Y2Rh3Ge5 [Ibam] was studied in r²SCAN, where its atomic volume equals 17.7 Å³ per atom.

Sb2O3 [#227] was studied in r²SCAN, where its atomic volume equals 18.0 Å³ per atom. When it is measured, the volume is 17.10 Å³/atom (diffraction).

SnTi2O6(100) [#60] was studied in r2SCAN+U+rVV10, where its surface formation energy equals 1.63 J m-2.

Within r²SCAN, HgCu2SiSeS3(010) [#8] is found to have a surface formation energy of 0.49 J m-2.

Ir3Si2(10-11) [#187] was studied in r²SCAN (remark: perhaps lowered by a distortion), where its surface formation energy equals 0.90 J m-2.

Ti6ON5 [C2/m] was studied in r²SCAN, where its B0 equals 277 GPa.

Within r²SCAN, Ni9O10 [P-1] is found to have a B0 of 196 GPa.

BiTlLi2 [#225] was studied in r²SCAN, where its atomic volume equals 22.9 Å³ per atom.

Dy2IrGa3 [P63/mmc] was studied in PBEsol+DMFT at 600 K with a fixed double counting, paramagnetic (remark: 4f levels left out; 4f moments left out), where its gap in the paramagnetic DMFT spectral function equals 0.0 eV, its mass renormalisation factor within DMFT equals 1.02, its γ_DMFT per f.u. equals 7.3 mJ/(mol K²), its DMFT local moment μ_loc (instantaneous) equals 1.312 μ_B and its DMFT persistent local moment equals 0.06 μ_B.

RaSbO2Br [#63] was studied in the RPA on formation and cohesion (on r2SCAN's orbitals), where its RPA cohesive energy equals 4.22 eV atom⁻¹ and its RPA-calculated E_form equals -2.183 eV atom⁻¹.

Within derived from the RPA on the spins' coupling (on r2SCAN+U's orbitals), VSnO4 [#65] (remark: too small to rank the orders) is found to have an energy gain of the best antiparallel spin arrangement over parallel alignment in the random phase approximation of -0.6 meV per magnetic atom.

Within r²SCAN, BP [#225] is found to have a net magnetization of 0.00 μB per atom.